When CdRbSb in P4/nmm, no. 129 is calculated with optB88-vdW (remark: without LO-TO splitting), the highest zone-center phonon is 135 cm-1.
We ran DFT (PBEsol) on GeSi₂O₆ in C2, no. 5 (under uniaxial strain of +1.2% in the [001] direction) and found that its calculated smallest direct gap is 4.842 eV.
When epsilon-Cu3Sn in Pmmn (-1% uniaxial strain along [001]) is calculated with DFT (PBEsol), the volume is 14 Å³/atom. As measured, unstrained Cu3Sn (Pmmn) has a volume of 14.05 Å³/atom (diffraction).
We ran DFT-LDA on NiAs-type BiNi (+2% strain along [0001], no Poisson relaxation) and found that its lowest optical phonon at the zone centre (negative if imaginary) is 93.93 cm⁻¹.
When Ge2NCl in Pmn21 is calculated with GLLB-SC, the calculated band gap is 1.3 eV.
When SnGeSeTe in Pmm2, no. 25 is calculated with DFT (PBE) (remark: without LO-TO splitting), the highest zone-center phonon is 165 cm-1.
When Al₄Au₄ZrBa in P4mm, no. 99 (external pressure of 8 GPa) is calculated with DFT (PBE), the lattice constant a is 4.286 Å, the lattice constant c is 10.44 Å, the density is 9.733 g/cm³, the mean distance to the nearest neighbour is 2.636 Å, the shortest distance from Zr to its first shell of neighbours is 3.234 Å and the longest distance from Zr to its first shell of neighbours is 3.261 Å.
When TiMgO₃ in Pm3̄m, no. 221 is calculated with rigid-ion Morse (force field), the bulk modulus is 172 GPa. Measurements on TiMgO3 (R-3) find a bulk modulus of 161 GPa (single crystal, high-pressure single-crystal X-ray diffraction).
When WSnO₅ in Pm, no. 6 is calculated with DFT (PBEsol), the volume is 14 Å³/atom.
When Co2IrSi6 in P-3m1 is calculated with r2SCAN meta-GGA, the density of states within about 0.2 eV of the Fermi level is 0.285 states/eV per atom.
When MnBi2Se4 in R-3m is calculated with rev-vdW-DF2, the largest spin moment on one atom is 4.239 μB. In the lab, MnBi2Se4 (C2/m) shows an ordered moment of 3.45 μB (single crystal, for Mn, 4.2 K, single-crystal neutron diffraction).
We ran optB88-vdW on ordered Ge₁.₅Sn₁.₅N₄ in Pm, no. 6 (remark: doubtful: the gap is so narrow that the bands may be inverted) and found that its hole mass (harmonic mean over directions) is 1.386 m_e.
We ran DFT (PBEsol) on a two-dimensional structure of VSSe (remark: doubtful) and found that its work function is 5.0 eV.
We ran DFT-LDA on WGe₂SiO₈ in Imm2, no. 44 (external pressure of 4 GPa) and found that its density of states within about 0.4 eV of the Fermi level is 0.219 states/eV per atom.
We ran DFT (PBE) on HfZrPb₂O₆ in R3m, no. 160 (under uniaxial strain of +0.8% in the [0001] direction) and found that its energy relative to the unstrained cell is 0.345 meV/atom and its uniaxial stress, positive in tension is 1.169 GPa.
We ran r2SCAN meta-GGA on TiTaC in P3̄m1, no. 164 and found that its formation energy is -0.7 eV/atom.
When Al₂Ga₃InN₆ in P4̄m2, no. 115 (+3% (001) biaxial strain) is calculated with DFT (PBE), the energy relative to the unstrained cell is 14.34 meV/atom and the mean in-plane stress, positive in tension is 6.172 GPa.
When AgSbTi₂O₆ in R3, no. 146 is calculated with DFT (PBE), the formation energy is -2.1 eV/atom.
We ran DFT (PBEsol) on NbTaAl₂O₈ in Cm, no. 8 (+2.4% (001) biaxial strain) and found that its longest distance from Ta to its first shell of neighbours is 2.228 Å and its strain normal to the (001) plane is -1.290 %.
When CdCl2-type MnCl₂ is calculated with DFT-LDA (remark: not the ground state), the lowest optical phonon at the zone centre (negative if imaginary) is 150.3 cm⁻¹.
When RhIrEu₂Ge₂ in Pmc2₁, no. 26 is calculated with PBE+U, the largest spin moment on one atom is 6.720 μB.
When ordered Mg₀.₅Zn₀.₅O in P6̄m2, no. 187 (-0.5% (101̄0) biaxial strain) is calculated with r2SCAN meta-GGA, the energy relative to the unstrained cell is 0.317 meV/atom and the mean in-plane stress, positive in tension is -0.883 GPa.
We ran PBE+rVV10L on Mo₂WS₆ in Cm, no. 8 (+3% (001) biaxial strain) and found that its calculated smallest direct gap is 0.447 eV.
When GaIn₃Se₂S₂ in P3m1, no. 156 (+3% (0001) biaxial strain) is calculated with rev-vdW-DF2, the energy relative to the unstrained cell is 11.12 meV/atom and the mean in-plane stress, positive in tension is 2.082 GPa.